Simulation summary

In experiments on RbClO3 (R3m), the volume is 17.51 Å³/atom (diffraction). Within HSE, rubidium chlorate [R3m, no. 160] is found to have a mean atomic volume of 18.8 Å3/atom. Within r²SCAN, Li<sub>2</sub>Cd<sub>2</sub>Zn [R-3m, no. 166] is found to have a mean atomic volume of 17.1 Å3/atom. Within r²SCAN, TiRuRhIn [P42/mmc] is found to have a mean atomic volume of 15.4 Å3/atom. Within r²SCAN, Li<sub>4</sub>AgH<sub>3</sub> [I4mm, no. 107] is found to have an optical transmission window width above the lowest-energy plasmon of 0.28 eV, a hyperbolic bandwidth of 1.23 eV, a CIELAB chroma of 30, a CIE L* of 47, a CIELAB a* of 28 and a b* color value (+ yellow, − blue) of -11. NaSr<sub>2</sub>As<sub>2</sub>H [P3m1, no. 156] was studied in r²SCAN, where its ρ<sub>calc</sub> equals 3.80 g/cc. Within r²SCAN, Mg<sub>2</sub>Pd<sub>9</sub>Pb [I4mm, no. 107] is found to have a mean atomic volume of 15.8 Å3/atom. Within r²SCAN, YPtP [P-6m2] is found to have a ΔE<sub>f</sub> of -1.52 eV/atom. Within HSE, K<sub>5</sub>AuAs<sub>2</sub> [P6<sub>3</sub>/mmc, no. 194] is found to have a computed E<sub>g</sub> of 1.06 eV. La<sub>5</sub>ScAl<sub>2</sub> [Amm2, no. 38] was studied in GGA-PBEsol, where its ΔE<sub>f</sub> equals -0.18 eV/atom. AuCa$_{2}$N [Cmcm] was studied in HSE06 with spin-orbit coupling, where its HSE06 band gap including spin–orbit coupling equals 0.00 eV, its E<sub>inv</sub> (HSE06, negative for inverted bands) equals 1.77 eV and its topological bandgap E<sub>g</sub>,topo (HSE06) equals 0.00 eV. Within r²SCAN, LiBaIn2P3 [P63/mmc] is found to have a magnetization M of 0.00 Bohr magnetons per atom. Within r2SCAN+rVV10, K<sub>2</sub>Pd<sub>3</sub>Bi<sub>3</sub> [P-6m2, no. 187] (spin polarization neglected) is found to have a ΔE<sub>f</sub> of -0.34 eV/atom. Within r²SCAN, Sr2CaP2 [Cmc21] is found to have a mean atomic volume of 30.1 Å3/atom. Within r²SCAN, TiPd3Cd2H [P4/mmm] is found to have a maximum local moment m<sub>max</sub> of 0.61 μ_B, a saturation magnetization of 0.13 T, a Fermi-level spin polarization magnitude of 13 % and a min(E<sub>non</sub>-FM) − E<sub>FM</sub> of 6 meV per magnetic atom. Within PBEsol, harmonic, HfBeSi [P63/mmc] (element: Hf) is found to have a lowest zone-centre optic phonon wavenumber calculated with PBEsol (negative when imaginary) of 133 1/cm, a PBEsol maximum zone-center phonon frequency without the nonanalytic term of 689 1/cm, a lowest phonon frequency at cell-doubling q-points (PBEsol, negative if imaginary) of 90 1/cm, a most negative imaginary-mode wavenumber calculated with the PBEsol functional (0 if none) of 0 1/cm, an upper edge of the PBEsol phonon spectrum of 723 1/cm and an average phonon frequency (PBEsol) of 345 1/cm. Ni<sub>2</sub>TaTe<sub>3</sub> [P2<sub>1</sub>/m, no. 11] was studied in r2SCAN+rVV10, where its mean atomic volume equals 22.8 Å3/atom. Zn<sub>4</sub>Sb<sub>2</sub>O<sub>9</sub> [P-3c1, no. 165] was studied in r2SCAN, averaged at 300 K, where its average effective mass of holes equals 1.66 m_e. TlPbSeCl [P4/mmm] was studied in r2SCAN+rVV10, where its electron density-of-states effective mass equals 0.54 m_e, its minimum directional electron effective mass equals 0.22 m_e, its effective electron mass m<sub>n</sub>* in the direction of largest mass equals 0.43 m_e, its vertical energy gap from the conduction band edge to the next band up equals 0.40 eV, its valence-band DOS effective mass equals 0.55 m_e and its m<sub>h</sub>* along the lightest direction equals 0.11 m_e. Within r2SCAN with independent particles and HSE06's gap, at 589 nm, KSb(PO4)2 [R-3] is found to have an optical birefringence at λ = 589 nm (provided ħω is below the direct bandgap) of 0.054 and a refractive index n at 589 nm (below the direct band gap) of 1.64. LuOI [P4/nmm] was studied in r2SCAN+rVV10 (remark: without LO-TO splitting), where its highest Γ-point phonon frequency equals 549 1/cm. RbScCl<sub>2</sub>F<sub>2</sub> [P4/mmm, no. 123] was studied in Boltzmann equation in r2SCAN, where its average lattice thermal conductivity at 300 K from the Boltzmann transport equation with r2SCAN equals 2.72 W/m-K. Within r²SCAN, BaLa<sub>2</sub>ZnO<sub>5</sub> [I4/mcm, no. 140] (temperature: 300) is found to have a maximum directional lattice thermal conductivity at 300 K from the Boltzmann transport equation with r2SCAN of 2.81 W/m-K, an average lattice thermal conductivity κ<sub>L</sub> at 300 K without isotope scattering (Boltzmann transport equation, r2SCAN) of 2.56 W/m-K, a four-phonon scattering fraction for heat-carrying modes at 300 K from the Boltzmann transport equation with r2SCAN of 11 % and a r2SCAN BTE mean free path Λ<sub>50</sub> at 50% thermal conductivity accumulation at 300 K of 15.7 nm. Within r²SCAN, Ca<sub>2</sub>IrSiI [R3m, no. 160] is found to have a ρ<sub>calc</sub> of 5.51 g/cc, a ΔE vs. competing phases of -27 meV per atom, an E<sub>coh</sub> per atom of 4.60 eV/atom and an electronic DOS g(E<sub>F</sub>) of 0.46 per eV per atom. Within r²SCAN, Ba4Hf3PoO12 [I4/m] is found to have a minimum directional electron effective mass of 0.38 m_e, an electron density-of-states effective mass of 1.42 m_e, a vertical energy gap from the conduction band edge to the next band up of 0.50 eV, a closest approach in energy of the next band to the lowest conduction band in the vicinity of the CBM of 0.43 eV, a magnitude of the exchange splitting of the conduction band edge of 0.00 eV and a m<sub>h</sub>* along the lightest direction of 0.47 m_e. GeTe<sub>3</sub>I<sub>2</sub> [P-3m1, no. 164] (start: r²SCAN) was studied in GW (G0W0 from r2SCAN), where its computed E<sub>g</sub> equals 1.10 eV. Within r2SCAN+rVV10, Cd<sub>7</sub>In<sub>2</sub>Te<sub>10</sub> [C2, no. 5] is found to have a ρ<sub>calc</sub> of 5.75 g/cc, a ΔE vs. competing phases of 7 meV per atom and an E<sub>coh</sub> per atom of 2.58 eV/atom. Within r²SCAN, BaCu2S2 [I4/mmm] (gap: HSE06, wavelength: 589, thickness: 500) is found to have a computed Kane energy at the minimum direct band gap of 1.53 eV. Within rev-vdW-DF2, Cu<sub>2</sub>MoTe<sub>4</sub> [I-42m, no. 121] is found to have a ρ<sub>calc</sub> of 6.34 g/cc. Within r²SCAN, LiIrO<sub>3</sub> [Pmma, no. 51] is found to have a ΔE<sub>f</sub> of -1.25 eV/atom. Within r²SCAN, Li<sub>7</sub>Si<sub>2</sub> [P-3m1, no. 164] is found to have a mean atomic volume of 14.8 Å3/atom. Within DD-r2SCANH with spin-orbit coupling, K4Ta4Si3O18 [P-43m] is found to have an offset of the lowest direct gap above the band gap computed with DD-r²SCANH of 0.13 eV. Within r²SCAN, LiInBr<sub>2</sub> [I-42d, no. 122] is found to have a magnetization M of 0.00 Bohr magnetons per atom.